Simulation summary

Ag2AuCl6K3 (space group C2/m) | GGA-PBEsol | E_f -1.13 eV per atom
PtRu7 (space group Fmm2) | BLYP | density of states N(E) averaged over approximately E_F ± 0.2 eV 0.904 states/eV per atom
GeTa (space group Pnma) | GGA-PBEsol | volume per atom 16.3 Å³ per atom
Mg4MnSe2Te3 (space group Imm2), on the lattice of Cd4MnSe2Te3 | PBEsol+DMFT | calculated energy band gap 1.93 eV
F6InSb (space group R-3) | r²SCAN (remark: doubtful) | average electron effective mass 0.62 m_0
Cd2MnS3 (space group P63mc), +1% biaxial strain in the (11-20) plane | GGA-PBEsol (remark: not the ground state) | volume per atom 23.7 Å³ per atom
Ga4Te3SSe2 (space group Cm) | HSE | calculated energy band gap 1.45 eV
Cd3Mg3S4Te2 (space group P3m1) | GGA-PBEsol | lowest ω_opt(Γ) (< 0 if imaginary) 22.17 cm⁻¹ | 300 K lattice thermal conductivity (LTC) transverse to the c axis 5.438 W/m·K
Au3Cu5 (space group Cmmm), at 3 GPa | PET-MAD-S 1.6 (machine-learned potential) | volume per atom 13.6 Å³ per atom
fluorite-type Al2Pt (space group Fm-3m) | LDA (remark: doubtful) | density of states N(E) averaged over approximately E_F ± 0.4 eV 0.340 states/eV per atom
AlNi2Y (space group P6_3/mmc) | GGA-PBEsol | volume per atom 16.1 Å³ per atom
KAlSiO4 (space group I-4), +2.4% biaxial strain in the (110) plane | GGA-PBEsol | volume per atom 15.8 Å³ per atom; vs measured: unstrained KAlSiO4 (P63): volume 14.35 Å³/atom (diffraction)